DFT results

vdW-DF-cx predicts that the ordered Ba<sub>0.5</sub>Sr<sub>0.5</sub>Si<sub>2</sub>(100) surface (I-4m2) (9.0 Å slab) has a theoretical energy gap of 0.0 eV.
HSE03 gives the (110) surface of CsRbFCl (P4mm) (9.5 Å film) a theoretical energy gap of 5.6 eV.
DFT (LDA) predicts that a freestanding sheet of ScBiSb<sub>2</sub>Te<sub>6</sub> (Pm) (1-layer slab) has a theoretical energy gap of 0.9 eV.
DFT-PBE gives B<sub>2</sub>NP (P3m1) a theoretical energy gap of 0.3 eV.
r2SCAN0 gives ordered Zn<sub>0.5</sub>Hg<sub>0.5</sub>S (P-4m2) a theoretical energy gap of 2.5 eV.
DFT-PBEsol predicts that the rock-salt PbTe(001) surface (Fm-3m) (9.6 Å slab) has a theoretical energy gap of 0.8 eV. In experiments on bulk PbTe (cubic, Fm-3m), the band gap is 0.31 eV (298 K).
HSE06@PBE predicts that Bi3Y2LuO9 (P31m) has a theoretical energy gap of 3.3 eV.
RPBE predicts that the cubic LiI(110) surface (8.4 Å slab) has a theoretical energy gap of 3.8 eV. Measurements on bulk LiI (NaCl structure, Fm-3m) find a band gap of 6.1 eV.
DFT-HSE06 gives B2SbAs (P-4m2) a theoretical energy gap of 1.5 eV.
DFT-PBE gives LiMg<sub>7</sub> (Im-3m) a theoretical energy gap of 0.0 eV.
HSE03 predicts that a freestanding sheet of HfS<sub>3</sub> has a theoretical energy gap of 1.7 eV.
WC predicts that ordered Ge<sub>0.5</sub>Sn<sub>0.5</sub>TiO<sub>4</sub> (R3m) has a theoretical energy gap of 3.6 eV.
DFT (LDA) gives the LaNiBN(100) surface (P4/nmm) (5.6 Å slab) a theoretical energy gap of 0.0 eV. Measurements on bulk LaNiBN (P4/nmm) find a band gap of 0 eV (a metal, no gap).
HSE06@PBE gives YTaO<sub>4</sub> (P2<sub>1</sub>) a theoretical energy gap of 5.1 eV. In experiments on YTaO4 (phase not stated), the optical gap is 5.0 eV (luminescence excitation spectrum).
HSE06@PBE predicts that the ordered LiGa<sub>0.5</sub>Al<sub>0.5</sub>O<sub>2</sub>(010) surface (C2/m) (4.3 Å slab) has a theoretical energy gap of 3.6 eV.
rev-vdW-DF2 predicts that a sheet of SrSbSe3 (R-3) (2 layers) has a theoretical energy gap of 1.3 eV.
vdW-DF-C09 predicts that the AlTaO<sub>4</sub>(110) surface (I4<sub>1</sub>md) (9.2 Å slab) has a theoretical energy gap of 2.9 eV.
DFT (LDA) gives the beta-Y<sub>2</sub>Si<sub>2</sub>O<sub>7</sub>(110) surface (10.8 Å slab) a theoretical energy gap of 4.1 eV.
r2SCAN+D3(BJ)-ATM gives the (110) surface of Sc3Y2N5 (I4/mmm) (9.4 Å film) a theoretical energy gap of 0.5 eV.
WC gives the AuCu3-type YSn<sub>3</sub>(111) surface (10.7 Å slab) a theoretical energy gap of 0.0 eV.
PBE0@PBE gives KNO<sub>3</sub>-III a theoretical energy gap of 6.0 eV.
DFT-PBEsol gives a sheet of 3R-NbS2 (R3m) (2 layers) a theoretical energy gap of 0.0 eV. As measured, bulk NbS2 (P63/mmc) has a band gap of 0 eV (a metal, no gap).
RPBE predicts that the (001) surface of WGeSi (Cmcm) (11.6 Å film) has a theoretical energy gap of 0.0 eV.
PBE+D3 gives the Ge<sub>2</sub>N<sub>2</sub>O(010) surface (Cmc2<sub>1</sub>) (11.7 Å slab) a theoretical energy gap of 1.7 eV.
DFT-PBE gives Fe<sub>3</sub>Al (Fm-3m) a theoretical energy gap of 0.0 eV. Experiment gives it a band gap of 0 eV (metallic, no gap).
HSE06@PBE gives ordered Ga<sub>0.2</sub>Al<sub>0.8</sub>P (Cm) a theoretical energy gap of 2.3 eV.
DFT-PBEsol predicts that a (001)-oriented slab of Hf<sub>2</sub>Au (t ≈ 12 Å, outermost Hf atoms replaced with Mn) has a theoretical energy gap of 0.0 eV.
DFT-PBE gives a (11-20) film of CdZnO2 (about 8 Å thick (on the ordered crystal's own axes), with Mg for the outermost Cd) a theoretical energy gap of 1.2 eV.
r2SCANh predicts that In3GaAlPAs4 (Cm) has a theoretical energy gap of 1.2 eV.
HSE06@PBE gives ordered Ga<sub>0.5</sub>Al<sub>0.5</sub>N (Pmn2<sub>1</sub>) a theoretical energy gap of 4.3 eV.
HSE06@PBE gives the BaSnS<sub>2</sub>(010) surface (P2<sub>1</sub>/c) (12.5 Å slab) a theoretical energy gap of 2.6 eV. When bulk BaSnS2 (monoclinic, P21/c) is measured, the band gap is 2.4 eV.
DFT-PBEsol gives InTe (P-6m2) a theoretical energy gap of 0.2 eV. As measured, InTe (I4/mcm) has a band gap of 0.22 eV (polycrystal, optical absorption).